Simulation summary

crystal, space group, system, functional, remark, result, lab value
HfZnIn, P63/mmc, -, MACE-MPA-0 (machine-learned potential), without LO-TO splitting, highest optical phonon frequency at Γ 205 cm-1, -
ordered GaP0.4As0.6, No. 119, -, r2SCAN, -, computed smallest direct gap 1.431 eV, "GaP0.4As0.6 (alloy, F-43m): band gap = 1.91 eV (300 K)"
Mg2Cd5Te7, R3m, -, HISS, -, computed electronic band gap 2.17 eV, -
anti-ReO3 Cu3N, -, +1.5% biaxial strain in the (001) plane, PBEsol, -, elastic strain energy 5.551 meV per atom; average of the two in-plane principal stresses (tension taken as positive) 4.305 GPa, -
Br2NbO, No. 5, -, r2SCAN+D3(BJ), -, computed electronic band gap 1.09 eV, -
Ti2MoAu, Fm-3m, -, r2SCAN-L, -, density of electronic states g(E) within roughly 0.2 eV on either side of the Fermi level 0.990 states/eV per atom; Fermi velocity averaged over the Fermi surface 2.984 10⁵ m/s, -
Hg2InRbSe4, No. 23, -, PET-MAD-S 1.6+D3(BJ) (machine-learned potential), -, polycrystalline shear modulus in the Voigt-Reuss-Hill approximation 10.00 GPa; VRH-averaged elastic modulus E 25.85 GPa; VRH Poisson's ratio 0.292; polycrystalline P-wave velocity 2.370 km s⁻¹; transverse acoustic velocity vT in polycrystalline form 1.284 km s⁻¹; θD^el 135.2 K, -
alpha-Bi2O5Se, No. 39, -1.6% biaxial strain in the (100) plane, r2SCAN+D3(BJ), without LO-TO splitting, highest optical phonon frequency at Γ 823 cm-1, -
Ti2CrFe, Fm-3m, -, PBEsol, -, frequency of the lowest Γ-point optical mode (negative values denote imaginary frequencies) 220.4 cm-1, -
ordered EuSe0.25Te0.75, No. 166, -, SevenNet-0 (machine-learned potential), -, B0 33 GPa, -
hcp Ag, No. 194, -, PBEsol, -, θD^el 238.8 K, "Ag (fcc, Fm-3m): Debye temperature = 215 K (298 K)"
BaCaAuSb, F-43m, -, PBEsol, -, B0 43 GPa, -
Ag2GeHgTe4, No. 121, +0.5% biaxial strain in the (100) plane, PBEsol, -, frequency of the lowest Γ-point optical mode (negative values denote imaginary frequencies) 23.63 cm-1, -
Bi2Cs2MgSr, No. 115, -, HSE06, -, B0 16 GPa, -
AsOSe, No. 139, -, r2SCAN, without LO-TO splitting, highest optical phonon frequency at Γ 388 cm-1, -
Rb2Ag2TiSe4, C222, -, optB88-vdW, -, B0 25 GPa, -